Computed values

Calculations on chalcopyrite silver gallium ditelluride (shear strain of +2.4% between the [100] and [001] directions) with HSE06 hybrid DFT yield a theoretical E_g of 1.17 eV. Experimentally, unstrained AgGaTe2 (I-42d) has a band gap of 1.32 eV.